Computed values

CoAuBi3 (space group P2_1/m) by r²SCAN => ⟨d_NN⟩ (Co site, 9-fold coordination) 2.699 Å
LiGaGeSeS3 (space group P1) by r²SCAN => calculated smallest direct gap 3.099 eV
BiSbSSe2 (space group Cm) by LDA => m_e* 0.18 m₀
infinite-layer SrCuO2 (space group P4/mmm), +3.6% uniaxial strain along [110], other dimensions held by PBEsol+DMFT => largest long-lived d-shell local moment in the paramagnetic state 0.118 μB, maximum equal-time d-shell moment 0.717 μB, quasiparticle mass renormalisation 1.383
Fe2Co (space group I4/mmm), at 16 GPa by AM05 => magnetization M 2.25 Bohr magnetons per atom
Hf2SnS6 (space group P-3m1) by optB88-vdW => calculated band gap 0.98 eV
Lu2SbTe (space group R3m), on the lattice of Y2SbTe by LDA (VWN) => calculated band gap 0.00 eV
Ag2IrCuAl2 (space group F222) by HSE06 => calculated band gap 0.00 eV
Ag3VS3Se (space group R3m) by r2SCAN+SOC => formation energy per atom -0.47 eV atom⁻¹
ordered Sn0.5Si0.5O2 (space group I-4), +1.5% biaxial strain in the (001) plane by PBEsol (remark: without LO-TO splitting) => top zone-centre optical mode 940 cm^-1
CuNb2Sb3 (space group P-4m2) by PET-OMat-S (machine-learned potential) => elastic stiffness constant C44 73.38 GPa, ν_VRH 0.269, aggregate compressional wave velocity V_P 4.778 km s⁻¹, polycrystalline shear wave velocity 2.687 km s⁻¹, Debye temperature from elastic wave velocities 327.1 K
Li2RhSb (space group F-43m) by PBEsol (remark: doubtful: two programs disagree under PBEsol) => intrinsic resistivity at 300 K 15.0 micro-ohm cm
ordered InP0.875As0.125 (space group P3m1) by optB86b-vdW (remark: doubtful: it includes the strain energy of another functional's geometry) => formation energy per atom -0.18 eV atom⁻¹
ordered Zr0.5Ti0.5O2 (space group C2), -1.5% biaxial strain in the (001) plane by SCAN => calculated smallest direct gap 3.258 eV [expt.: unstrained Zr0.5Ti0.5O2 (alloy, Pbcn): band gap = 3.65 eV (diffuse reflectance at room temperature)]
Zr6RhNi (space group Pm-3) by MACE-MPA-0 (machine-learned potential) => formation energy per atom -0.19 eV atom⁻¹
Sr2MnSnO6 (space group I4/m), -1.2% biaxial strain in the (001) plane by PET-OMat-S (machine-learned potential) => volume per atom 12.4 Å³/atom
VCo (space group Pm-3m) by LDA => density of states within about 0.2 eV of the Fermi energy 1.584 states/eV per atom, mean Fermi speed 2.370 10⁵ m/s, spin polarization around the Fermi energy 23.62 %, maximum site-projected spin moment 0.969 μB
RbBe2F5 (space group C2), +2.25% shear strain between [001] and [010] by r²SCAN => ΔE vs. the undeformed cell 0.389 meV/atom, shear component of the stress tensor 0.393 GPa
Sr2AgZn (space group Amm2) by PET-OMAD-S (machine-learned potential) => incompressibility 27 GPa
Rb2TlNO4 (space group Imm2) by r2SCAN+D3(BJ)-ATM => m_e* 0.88 m₀
LaIrAs (space group I4_1md), -2% biaxial strain in the (100) plane by PET-MAD-S 1.6 (machine-learned potential) => volume per atom 21.8 Å³/atom
LiZrIrNi (space group F-43m) by PBEsol => volume per atom 14.4 Å³/atom
ordered Na0.5Cs0.5BaCl3 (space group R3) by SCAN => calculated smallest direct gap 5.716 eV
NiB (space group Cmcm) by r²SCAN (remark: without LO-TO splitting) => top zone-centre optical mode 796 cm^-1